{"formula": "K-Au-Cd compound KAuCd2", "sg": "Cmcm", "case": "neutral Cd vacancy, cadmium chemical potential at its upper limit", "xc": "DFT-r2SCAN", "formation energy [eV]": 0.6}
{"formula": "CdZnTe2", "sg": "I-42d", "xc": "DD-r2SCANH with spin-orbit coupling", "calculated band gap [eV]": 1.8}
{"formula": "scandium tantalum boride (Sc7TaB16)", "sg": "P6/mmm", "xc": "DFT-r2SCAN", "volume [Å³/atom]": 10}
{"formula": "Tl2HgSnSe4", "sg": "I-42m", "xc": "derived from a search for surface states (r2SCAN+rVV10)", "remark": "may differ on a face or cut of like energy; a narrow gap among heavy atoms, without spin-orbit coupling", "share of the crystal's semilocal gap that the face keeps [%]": 100}
{"formula": "silver magnesium indium sulfide (AgMg2InS4)", "sg": "Cm", "case": "(11-1) face", "xc": "DFT-r2SCAN", "surface energy [J/m2]": 0.5}
{"formula": "rutile O2Sn", "sg": "P42/mnm", "lab value": "band gap 3.6 eV (300 K, optical), band gap 3.5 eV (n-type electrode)", "xc": "DFT-HSE06", "calculated least direct gap [eV]": 2.84, "calculated band gap with spin-orbit coupling [eV]": 2.85}
{"formula": "HfCuSi2", "sg": "P4/nmm", "case": "(111) surface", "xc": "DFT-r2SCAN", "work function [eV]": 4.5}
{"formula": "Mo-Pd compound MoPd", "sg": "Pmma", "xc": "DFT-r2SCAN", "volume [Å³/atom]": 15}
{"formula": "BMn6P", "sg": "C2", "xc": "DFT-r2SCAN", "net magnetic moment [μB/atom]": 0.0}
{"formula": "Li24CrNb7O28", "sg": "P1", "xc": "DFT-r2SCAN", "bulk modulus [GPa]": 104}
{"formula": "zinc selenide (ZnSe)", "lab value": "density 5.26 g/cm³ (theoretical density), cohesive energy 2.585 eV per atom (atomization energy per formula unit)", "xc": "DFT-r2SCAN", "density [g/cm³]": 5.27, "energy above competing phases [meV/atom]": -527, "cohesive energy [eV/atom]": 2.85}
{"formula": "NiMnP2O7", "sg": "C2", "xc": "r2SCAN+U", "volume [Å³/atom]": 11}
{"formula": "sodium aluminum telluride (NaAlTe2)", "sg": "I-42d", "xc": "DFT-r2SCAN", "shear modulus [GPa]": 8, "Young's modulus [GPa]": 21}
{"formula": "Mg4ZnSe5", "sg": "Cmc21", "xc": "DFT-r2SCAN", "electronic permittivity by r2SCAN": 4.58}
{"formula": "aluminum selenide (Al5Se8)", "sg": "F-43m", "case": "(210) face", "xc": "DFT-r2SCAN", "remark": "perhaps lowered by a distortion", "surface energy [J/m2]": 0.2}
{"formula": "GaSiTe", "sg": "R-3m", "case": "(0001) face", "xc": "the study of adsorption in HSE06 (starting from r2SCAN's structures)", "adsorption energy of H by HSE06 [eV]": 1.93}
{"formula": "U2Ir", "sg": "C2/m", "xc": "DFT-r2SCAN", "volume [Å³/atom]": 20}
{"formula": "Sr-Pd-Cu compound SrPd3Cu2", "sg": "P6/mmm", "xc": "DFT-r2SCAN", "density [g/cm³]": 8.48, "energy above competing phases [meV/atom]": 2, "cohesive energy [eV/atom]": 4.04, "states at Fermi level [per eV per atom]": 0.36}
{"formula": "Mn3CrS6", "sg": "R-3", "xc": "DFT-r2SCAN", "volume [Å³/atom]": 18}
{"formula": "hafnium titanium nitride (HfTi2N)", "sg": "C2221", "xc": "DFT-r2SCAN", "density [g/cm³]": 8.00, "energy above competing phases [meV/atom]": 45, "cohesive energy [eV/atom]": 6.20, "states at Fermi level [per eV per atom]": 0.45}
{"formula": "nickel platinum silicide (NiPt3Si4)", "sg": "P21/m", "case": "As at an interstitial site", "xc": "DFT-r2SCAN", "remark": "with one Si atom pushed out of its site", "volume that one added As atom takes up [Å³]": 21.9}
{"formula": "Sr4MnSn5O16", "sg": "C2/m", "xc": "r2SCANh", "volume [Å³/atom]": 14}
{"formula": "hafnium zirconium oxide (HfZrO)", "sg": "P21/c", "case": "(12-2) face", "xc": "DFT-r2SCAN", "surface energy [J/m2]": 2.0}
{"formula": "La-Rh-Au compound La2Rh2Au", "sg": "Cmmm", "xc": "DFT-r2SCAN", "density [g/cm³]": 9.73, "energy above competing phases [meV/atom]": 8, "cohesive energy [eV/atom]": 5.23, "states at Fermi level [per eV per atom]": 0.55}